Simulation summary

With PET-MAD-S 1.6 (machine-learned potential), we obtain for ZrNb2 in Cmcm a formation energy of 0.07 eV per atom. With PET-OMAD-S (machine-learned potential), we obtain for AgCuSn in No. 107 a formation energy of 0.07 eV per atom. With HSE06 hybrid DFT, we obtain for MgO₄Se in No. 82 a formation energy of -1.44 eV per atom. Experiment gives MgO4Se (phase not stated) a formation enthalpy of -968.51 kJ/mol (298 K). With optB88-vdW, we obtain for BaSi in Cmcm a formation energy of -0.58 eV per atom. In experiments on it, the formation enthalpy is -100 kJ/mol, or -0.519 eV per atom (give or take 0.03, by Knudsen effusion). With HSE06 hybrid DFT, we obtain for InGa3As3Sb in P3m1 a formation energy of -0.34 eV per atom. With DFT (PBEsol), we obtain for HgNa₂SeSiTe₃ in No. 8 a formation energy of -0.44 eV per atom. Calculations on AlAs₅GaIn₃ in No. 8 with HSE06 hybrid DFT yield a formation energy of -0.43 eV per atom. With AM05, we obtain for HfZr2TiN2 in Amm2 (remark: doubtful: it includes the strain energy of another functional's geometry) a formation energy of -1.32 eV per atom.